Ta2CN (Imm2), (100) surface, 4.5 Å film by PW91 => density of states within about 0.2 eV of the Fermi energy 0.718 states/eV per atom
CoRhAl2(110) surface (P4/mmm), 6.2 Å thick layer by optB88-vdW (remark: doubtful) => vacuum work function 4.75 eV
wolframite InTaO4 (P2/c) by DFT-PBEsol => unit-cell parameter a 4.841 Å, unit cell dimension b 5.808 Å, c-axis lattice parameter 5.169 Å, density 8.223 g/cm^3, avg. NN distance rNN 1.967 Å, ∠(a, c) of the conventional cell 91.27 degrees; vs measured: a = 4.826, b = 5.775, c = 5.155 Å (wolframite, powder XRD, on the paper's own axes)
YAl5N6 (C2/m) by AM05 (remark: doubtful: it includes the strain energy of another functional's geometry) => formation enthalpy -1.19 eV atom⁻¹
Ta2N2SeS (P4mm) by DFT-PBE (remark: doubtful: it includes the strain energy of another functional's geometry) => formation energy referenced to the P4/nmm phases of TaNS and TaNSe 9.424 meV per atom
Bi4Sb2Se9, sheet by DFT-PBE => calculated bandgap energy 0.68 eV
Hf3TiO8 (I-42m) by optB88-vdW => formation enthalpy -3.75 eV atom⁻¹
NiTiO2Br2 (Pmm2), 2D sheet, 1L by LDA+U => energy of cleavage 0.26 J m-2